## monoclinic STO (P2<sub>1</sub>/m, No. 11)
DFT (r2SCAN) results
cell volume per atom: 16 Å^3/atom
measured: SrTiO3 (Pm-3m): volume 11.91 Å³/atom (diffraction)

## monoclinic BaCuBSe<sub>3</sub> (C2/m, No. 12)
DFT (PBEsol) results
lowest zone-center optical phonon frequency (negative if imaginary): -39.33 cm⁻¹

## MoTaGe2Si2 (Amm2)
mBEEF results
electronic density of states near the Fermi level (within about 0.2 eV): 0.274 states/eV per atom

## orthorhombic Ca<sub>2</sub>RhCuGa (Imm2, No. 44), at 1 GPa
hybrid DFT (HSE06) results
remark: without LO-TO splitting
highest optical phonon frequency at Γ: 235 cm⁻¹

## trigonal YGa<sub>2</sub>Si<sub>2</sub> (P-3m1, No. 164)
hybrid DFT (HSE06) results
calculated electronic band gap: 0.0 eV

## BaTiP2 (R-3m)
r²SCAN+SOC results
electronic density of states near the Fermi level (within about 0.2 eV): 0.219 states/eV per atom
average band velocity magnitude at E<sub>F</sub>: 4.894 10⁵ m/s

## cubic VCu<sub>3</sub> (Pm-3m, No. 221)
RPA@PBEsol results
remark: doubtful: it includes the strain energy of another functional's geometry
heat of formation: 0.2 eV/atom

## Zr3PbO8 (I-42m)
DFT (PBEsol) results
remark: doubtful: two programs disagree under PBEsol
harmonic mean of the directional hole effective masses: 1.874 mₑ

## cubic Cu<sub>3</sub>Sn (Pm-3m, No. 221)
MS2 results
electronic density of states near the Fermi level (within about 0.4 eV): 0.282 states/eV per atom

## rhombohedral In<sub>3</sub>AlP<sub>3</sub>Bi (R3m, No. 160)
MN15-L results
harmonic mean of the directional hole effective masses: 0.146 mₑ

## LaRu2Zn3 (P6/mmm)
r²SCAN+SOC results
heat of formation: -0.2 eV/atom

## monoclinic ordered Al<sub>0.5</sub>Ga<sub>1.5</sub>SSe<sub>2</sub> (Cm, No. 8)
r²SCAN+D4 results
remark: doubtful: it includes the strain energy of another functional's geometry
energy of mixing ΔE<sub>mix</sub> (reference states: Ga<sub>2</sub>SSe<sub>2</sub> and Al<sub>2</sub>SSe<sub>2</sub>, both in space group I41md): 1.796 meV/atom

## cubic Sn<sub>7</sub>C (P-43m, No. 215), under +1.5% shear between [001] and [110]
DFT (r2SCAN) results
electronic density of states near the Fermi level (within about 0.2 eV): 0.283 states/eV per atom
energy relative to the unstrained structure: 0.514 meV/atom
τ<sub>shear</sub>: 0.384 GPa

## tetragonal MgRu<sub>2</sub>Al<sub>3</sub> (P4/mmm, No. 123)
hybrid DFT (HSE06) results
heat of formation: -0.7 eV/atom

## cubic ScNbCo<sub>4</sub> (F-43m, No. 216), biaxial ε<sub>∥</sub> = +2%, (110) plane
DFT (LDA) results
electronic density of states near the Fermi level (within about 0.2 eV): 1.339 states/eV per atom

## rhombohedral La<sub>4</sub>Zr (R-3m, No. 166), at 2 GPa
HISS results
calculated electronic band gap: 0.0 eV